Calculated properties

Q: What does DFT-r2SCAN give for K5AgO2Se (P4/mmm) (remark: doubtful)?
A: The hole effective mass (harmonic mean over directions) is 2.254 m0.

Q: What does DFT-r2SCAN give for VS2H (R3m)?
A: The hole effective mass (harmonic mean over directions) is 1.582 m0.

Q: What does MGGAC give for Ba2Cd2AsSbF2 (P4mm)?
A: The hole effective mass (harmonic mean over directions) is 0.437 m0.

Task: estimate the DFT-r2SCAN result for In2ZrSnF10 (C2/m) (remark: doubtful).
Answer: hole effective mass (harmonic mean over directions) 1.409 m0

Task: estimate the TASK result for CdTaNO2 (P4mm).
Answer: hole effective mass (harmonic mean over directions) 1.198 m0

When unstrained SiC (phase not stated) is measured, the hole mass is 1 m_e (mean value).
Q: What does DFT (LDA) give for 8H-SiC (P6_3mc) ((11-20) plane strained biaxially by -1.6%)?
A: The hole effective mass (harmonic mean over directions) is 0.609 m0, the total energy per atom referenced to zero strain is 9.352 meV per atom and the mean in-plane stress σ_∥ (positive = tensile) is -9.334 GPa.

Q: What does DFT-PBEsol give for Ba3SrGe2O8 (Amm2) (+1.5% shear strain between [100] and [010]) (remark: doubtful)?
A: The hole effective mass (harmonic mean over directions) is 1.732 m0.

Q: What does DFT-r2SCAN give for Ge2N2O (Cmc2_1) (applied [100]–[010] shear of +3.38%)?
A: The hole effective mass (harmonic mean over directions) is 1.405 m0, the total energy per atom referenced to zero strain is 2.215 meV per atom and the τ is 1.573 GPa.

Q: What does DFT (LDA) give for PbH3Cl (Cmc21)?
A: The hole effective mass (harmonic mean over directions) is 1.648 m0.

Task: estimate the DFT-r2SCAN result for K2PtC6N6 (P-31m).
Answer: hole effective mass (harmonic mean over directions) 4.246 m0, isotropic shear modulus μ (Hill approximation) 3.95 GPa, modulus of elasticity (Hill average) 10.95 GPa, elastic stiffness coefficient c11 17.00 GPa and elastic stiffness coefficient c12 14.17 GPa

Q: What does SOGGA11 give for ordered Mg0.5Zn0.5Ag2SiS4 (Amm2) (remark: doubtful)?
A: The hole effective mass (harmonic mean over directions) is 1.174 m0.

Q: What does rev-vdW-DF2 give for In2Zn2O5 (P-3m1) (remark: doubtful)?
A: The hole effective mass (harmonic mean over directions) is 1.712 m0.

Q: What does r2SCAN+D3(BJ) give for FeNb2S6 (Cm) (+0.8% strain applied along the [010] axis) (remark: doubtful)?
A: The hole effective mass (harmonic mean over directions) is 2.272 m0.

Task: estimate the DFT-PBEsol result for Cs2AgAuCl6 (I4/mmm) (+0.8% strain applied along the [001] axis).
Answer: hole effective mass (harmonic mean over directions) 0.328 m0, total energy per atom referenced to zero strain 0.097 meV per atom and stress along the uniaxial loading direction (positive for tension) 0.230 GPa

Q: What does rev-vdW-DF2 give for SbOBr (P4/nmm) ((001) biaxial strain, ε_∥ = +4.5%, ε_⊥ = 0)?
A: The hole effective mass (harmonic mean over directions) is 0.987 m0, the total energy per atom referenced to zero strain is 40.04 meV per atom and the mean in-plane stress σ_∥ (positive = tensile) is 6.459 GPa.

Q: What does DFT-r2SCAN give for In3ScO6 (R-3)?
A: The hole effective mass (harmonic mean over directions) is 2.130 m0.

Q: What does v2-sregTM give for La6UO12 (R-3)?
A: The hole effective mass (harmonic mean over directions) is 3.344 m0.

Q: What does DFT-r2SCAN give for CsH (Pm-3m) ((111) biaxial strain, ε_∥ = +3%, ε_⊥ = 0)?
A: The hole effective mass (harmonic mean over directions) is 0.545 m0, the total energy per atom referenced to zero strain is 4.075 meV per atom and the mean in-plane stress σ_∥ (positive = tensile) is 0.802 GPa.

Q: What does HLE17 give for CdSnGeO5 (C2/c) (remark: doubtful)?
A: The hole effective mass (harmonic mean over directions) is 3.844 m0.

In the lab, unstrained Bi2O2Se (I4/mmm) shows a hole mass of 0.3 m_e (single crystal, transverse, ARPES).
Q: What does OFR2 give for Bi2O2Se (I4/mmm) (+1.5% uniaxial strain along [100], other dimensions held)?
A: The hole effective mass (harmonic mean over directions) is 0.520 m0.

Q: What does r2SCAN+D3(BJ) give for ordered In0.125Ga0.875Se0.875S0.125 (P3m1)?
A: The hole effective mass (harmonic mean over directions) is 0.336 m0.

Task: estimate the vdW-DF-cx result for W3Se3S2Te (Cm).
Answer: hole effective mass (harmonic mean over directions) 0.876 m0

Task: estimate the TASK result for Li2BaSiO4 (I-42m) ((100) plane strained biaxially by -2%) (remark: doubtful).
Answer: hole effective mass (harmonic mean over directions) 1.214 m0

Task: estimate the DFT-r2SCAN result for ordered Cd0.5Zn0.5Te (P-4m2).
Answer: hole effective mass (harmonic mean over directions) 0.220 m0 and median energy of optical transitions 4.646 eV